First-principles data

(010)-oriented Sc2In3AlN6 surface (C2/m), 14.4 Å film
functional: HSE06 hybrid DFT
computed Eg (direct): 1.238 eV

Sr2CN2Cl2 (C2/m), S at the N position, 12.5% S
functional: DFT (PBE)
net magnetic moment of the simulation cell (spin only): 1 μB
largest single-site spin moment (m_max): 0.383 μB

(110)-oriented chalcopyrite CuGaSe2 surface, 7.9 Å film
functional: r2SCAN meta-GGA
remark: doubtful: it includes the strain energy of another functional's geometry
E_surf: 0.4 J m-2

Ge5Si (R3), neutral Si antisite on the Ge site (site 5 of 6), 24-atom cell
functional: DFT (PBE)
computed occupied-unoccupied gap: 0.000 eV

(010)-oriented ordered Ga0.5Al0.5N surface (Cm), 7.9 Å film
functional: r2SCAN meta-GGA
remark: doubtful: it includes the strain energy of another functional's geometry
E_surf: 2.2 J m-2

SnGeSi4N8 (Pm), neutral N-on-Si antisite (site 4 of 4), 28-atom cell
functional: HSE06@PBE
computed widest band gap in the vicinity of the Fermi level: 1.588 eV
computed occupied-unoccupied gap: 1.588 eV
net magnetic moment of the simulation cell (spin only): 1 μB
largest single-site spin moment (m_max): 0.196 μB

(11-20)-oriented InGaZnO4 surface (R3m), 8.2 Å film
functional: DFT (PBEsol)
VBM depth below vacuum: 6.0 eV

hexagonal CdTe, neutral Te antisite on the Cd site, 36-atom cell
functional: DFT (PBE)
remark: doubtful
computed widest band gap in the vicinity of the Fermi level: 0.360 eV
experiment: CdTe (P63mc): band gap = 1.47 eV (film, UV-Vis absorption)

NbSi2C3 (R3), B at the C position (site 2 of 4), 1 in 12
functional: DFT (PBE)
unit-cell edge length a: 5.540 Å
cell length c: 16.10 Å
average bond length at the dopant site (4 nearest neighbors): 2.047 Å
relative change in mean atomic volume: 1.280 %

RhCu (P-6m2), (11-20) surface, 4.0 Å film
functional: DFT (PBEsol)
remark: doubtful: it includes the strain energy of another functional's geometry
E_surf: 2.2 J m-2

ordered In0.8Al0.1Ga0.1P0.2As0.8 (Pm)
functional: PET-OMat-S (machine-learned potential)
isotropic shear modulus μ (Hill approximation): 28.52 GPa
E_VRH: 72.43 GPa
highest phonon frequency at q = 0 for the cell used in the calculation: 329.4 cm-1
E_mix (ref. In4AlPAs4 and In4GaPAs4, both R3m): 0.204 meV/atom
Poisson's ratio (Voigt–Reuss–Hill average): 0.270
empirically predicted hardness HV: 4.306 GPa

YAl3N4 (C2/m), (100) surface, 4.9 Å film
functional: DFT (PBE)
VBM depth below vacuum: 3.5 eV

(110)-oriented NbW2CrP2 surface (P4mm), 4.5 Å film
functional: PBE+rVV10L
remark: doubtful: it includes the strain energy of another functional's geometry
E_surf: 2.0 J m-2

ordered TaW0.5Mo0.5P2 (Amm2), Te at the P position (next to 1 Mo, 4 Ta and 1 W), 1 in 12
functional: DFT (PBE)
density of states N(E) averaged over approximately EF ± 0.4 eV: 0.351 states/eV per atom

SnO2 (Pbca)
functional: MACE-MPA-0 (machine-learned potential)
V/N: 13 A^3/atom
experiment: SnO2 (P42/mnm): volume = 11.92 Å³/atom (diffraction)

WMoSe4 (C2/m)
functional: DFT (PBEsol)
computed Eg (direct): 1.285 eV
experiment: WMoSe4 (alloy, P63/mmc): smallest direct gap = 1.56 eV (optical absorption at room temperature)

θ-CuGa2 (P4/mmm), under -0.75% of biaxial strain in the (001) plane
functional: rSCAN
density of states N(E) averaged over approximately EF ± 0.4 eV: 0.245 states/eV per atom

(10-10)-oriented MnCoS2 surface (P-3m1), 8.5 Å film
functional: DFT (PBE)
net magnetic moment μ: 0.6 μB per atom

ordered In0.25Ga0.75P0.5Sb0.5 (Fmm2)
functional: DFT (PBEsol)
formation energy: -0.2 eV atom⁻¹

VFeSb (F-43m), (110) surface, 10.2 Å film
functional: DFT (PBE)
remark: doubtful
E_surf: 1.9 J m-2

TiSi, film, in (001) orientation,, about 10 Å thick
functional: DFT (PBEsol)
E_vac − EF: 4.1 eV

MoP (Amm2), neutral Mo interstitial, under +2% of biaxial strain in the (10-10) plane, 32-atom cell, P-rich
functional: MACE-MPA-0 (machine-learned potential)
formation energy: 6.0 eV

ordered In0.5Ga0.5Se0.5Te0.5 (Cm), atomically thin sheet, 3 layers
functional: HSE06@PBE
computed Eg: 1.2 eV

B2 TiRu (Pm-3m), neutral Ti vacancy, 32-atom cell
functional: optB86b-vdW
density of states N(E) averaged over approximately EF ± 0.4 eV: 0.386 states/eV per atom